DFT results

At the r²SCAN level, SrCuN (P42/mmc) (on the lattice of CaCuN) shows a computed bandgap energy of 0.00 eV.
According to PBEsol+SOC, NiIr2 (P-3m1) (on the lattice of RuIr2) has a computed bandgap energy of 0.00 eV.
According to LDA+SOC, Li2TlPO4 (I-42m) (-1.5% uniaxial strain along [100]) has a computed bandgap energy of 2.98 eV.
At the HSE06 level, Li2LaBiTe4 (#10) shows a computed bandgap energy of 1.60 eV.
At the PBEsol+DMFT level, LaNbSi3 (#194) shows a computed bandgap energy of 0.00 eV.
At the WC level, VCuAl (#107) shows a computed bandgap energy of 0.00 eV.
At the PBEsol level, CaMg2Ag2 (I4/mmm) (+2% biaxial strain in the (100) plane, other dimensions held) shows a computed bandgap energy of 0.00 eV.
When unstrained CoAsS (cobaltite, Pca21) is measured, the band gap is 0.5 eV. At the optB88-vdW level, CoAsS (#31) (applied [010]–[001] shear of +2.4%) shows a computed bandgap energy of 0.00 eV.
At the HISS level, antiperovskite Sc3InN (uniaxial strain ∥ [110]: -3.6%) shows a computed bandgap energy of 0.00 eV.
In experiments on unstrained Mg2SiO4 (forsterite, Pnma), the band gap is 7.8 eV. According to HSE12, Mg2SiO4 (#36) (biaxially strained by -1.2% in the (001) plane) has a computed bandgap energy of 7.48 eV.
At the r²SCAN level, Zr2NbC3 (#139) shows a computed bandgap energy of 0.00 eV.
At the PBE0-1/3 level, Cs3PO2S2 (#44) shows a computed bandgap energy of 5.52 eV.
According to HISS+SOC, Ta8AlGaGe2 (#89) (biaxially strained by -2.4% in the (001) plane) has a computed bandgap energy of 0.00 eV.
According to LDA, Pb2Ge3C (Cm) (on the lattice of Sn2Ge3C) has a computed bandgap energy of 0.00 eV.
According to B3LYP, Mg4HgZnTe6 (#156) (with the lattice vectors of Cd4HgZnTe6) has a computed bandgap energy of 1.53 eV.
According to HSE06, BAl2N3 (Cc) (-1% biaxial strain in the (100) plane) has a computed bandgap energy of 4.18 eV.
As measured, unstrained CuAl (C2/m) has a band gap of 0 eV (metallic, no gap). At the HSE06 level, CuAl (#191) (with the lattice vectors of NiAl) shows a computed bandgap energy of 0.00 eV.
At the WC level, Rb2HfCl2I4 (#12) (uniaxial strain ∥ [100]: +0.5%) shows a computed bandgap energy of 2.31 eV.
According to r²SCAN+SOC, BaMg2AgIn (#107) has a computed bandgap energy of 0.00 eV.
According to HSE06, Cs2AgRhCl6 (P-3m1) has a computed bandgap energy of 2.52 eV.
Measurements on ZnSnO3 (R-3) find an optical gap of 3.7 eV (at an unstated temperature, by optical absorption). At the PBEsol+SOC level, ilmenite ZnSnO3 shows a computed bandgap energy of 1.55 eV.
As measured, unstrained SrTe (Fm-3m) has a smallest direct gap of 3.6 eV (optical spectroscopy). At the GW (G₀W₀@HSE06) level, SrTe (Pm-3m) (on the lattice of BaTe) shows a computed bandgap energy of 1.77 eV.
According to r²SCAN, Mg3ZnO4 (P3m1) (+2% uniaxial strain along [0001]) has a computed bandgap energy of 2.63 eV.
According to HISS, Zr2PbGeS6Se2 (#8) ((100) biaxial strain, ε_∥ = +1%, ε_⊥ = 0) has a computed bandgap energy of 1.42 eV.